{"formula": "MgCdHg2Se4", "sg": "P-1", "case": "+2.4% biaxial strain in the (010) plane", "xc": "LC-ωPBE", "calculated band gap [eV]": 6.65}
{"formula": "C7H11NO5", "sg": "P-1", "case": "uniaxial [010] strain of +2%", "xc": "DFT-LDA", "calculated band gap [eV]": 2.68}
{"formula": "Sr6Ga2O", "sg": "Fm-3m", "xc": "r2SCAN+rVV10", "calculated band gap [eV]": 0.00}
{"formula": "gadolinium oxide (Gd2O3)", "sg": "P-4m2", "xc": "HSE06 hybrid DFT", "calculated band gap [eV]": 2.71, "observed": "Gd2O3 (Ia-3): band gap = 5.3 eV (approximate)"}
{"formula": "Mo2TiS8", "sg": "P-3m1", "xc": "B1WC", "calculated band gap [eV]": 0.85}
{"formula": "CH7N7O4", "sg": "Pc", "xc": "HSE06+D3", "calculated band gap [eV]": 3.82}
{"formula": "AlIrZrBe", "sg": "P-43m", "xc": "GGA-PBEsol", "calculated band gap [eV]": 0.00}
{"formula": "C8H4Cl2N2", "sg": "C2/c", "case": "under an applied pressure of 2 GPa", "xc": "HSE06+D3(BJ)", "calculated band gap [eV]": 3.12}
{"formula": "nickel trialuminide (NiAl3)", "sg": "Pmmm", "case": "-2.4% equibiaxial strain in (010)", "xc": "HSE06 hybrid DFT", "calculated band gap [eV]": 0.00, "observed": "unstrained NiAl3 (Pnma): band gap = 0 eV (metallic, no gap)"}
{"formula": "Pt2Cu3Ti5", "sg": "P3m1", "xc": "r2SCAN meta-GGA", "calculated band gap [eV]": 0.00}
{"formula": "scheelite-type barium molybdate", "case": "(001)-plane biaxial strain: +3%, cell clamped out of plane", "xc": "B3PW91", "calculated band gap [eV]": 5.98, "observed": "unstrained BaMoO4 (scheelite, I41/a): optical gap = 4.3 eV (powder, solid-state synthesis at 900 C, crystallite size 154 nm, UV-Vis absorption)"}
{"formula": "alpha-zinc phosphide", "xc": "PBE0@PBE", "calculated band gap [eV]": 1.76, "observed": "band gap = 1.5 eV"}
{"formula": "Na3MoO4", "sg": "I-42m", "xc": "GGA-PBEsol", "calculated band gap [eV]": 0.20}
{"formula": "PbTi2NaO6", "sg": "C2/c", "xc": "HSE06 hybrid DFT", "calculated band gap [eV]": 0.00}
{"formula": "Co2Np", "sg": "R-3m", "xc": "DFT-LDA", "calculated band gap [eV]": 0.00}
{"formula": "hafnium triselenide (HfSe3)", "sg": "Cmcm", "xc": "mBEEF", "calculated band gap [eV]": 0.50, "observed": "HfSe3 (ZrSe3 type, P21/m): optical gap = 1.02 eV (diffuse reflectance spectroscopy)"}
{"formula": "Al4CuCo2", "sg": "R-3m", "xc": "optPBE-vdW", "calculated band gap [eV]": 0.00}
{"formula": "CdMgZn3O5", "sg": "P1", "case": "+2.4% uniaxial strain along [010], other dimensions held", "xc": "r2SCAN meta-GGA", "calculated band gap [eV]": 1.22}
{"formula": "Cd5Mg2Te7", "sg": "R3m", "xc": "HSE06 hybrid DFT", "calculated band gap [eV]": 1.86}
{"formula": "magnesium telluride (MgTe)", "sg": "P42/mnm", "case": "uniaxial [100] strain of +1%", "xc": "HSE06 hybrid DFT", "remark": "doubtful: the k-points may have missed a band edge, or a crossing of bands", "calculated band gap [eV]": 3.29, "observed": "unstrained MgTe (F-43m): band gap = 3.6 eV"}
{"formula": "Zn4CaSr3O8", "sg": "Pm", "xc": "HSE06 hybrid DFT", "calculated band gap [eV]": 3.83}
{"formula": "Sc2RuBi3O9", "sg": "P-3m1", "xc": "HSE06 hybrid DFT", "calculated band gap [eV]": 0.00}
{"formula": "C4H2N2Te4", "sg": "P21/c", "case": "under an applied pressure of 4.5 GPa", "xc": "SG4", "calculated band gap [eV]": 0.00}
{"formula": "Ti2Hf3Se9Te", "sg": "P3m1", "case": "under an applied pressure of 1.5 GPa", "xc": "DFT-LDA", "calculated band gap [eV]": 0.00}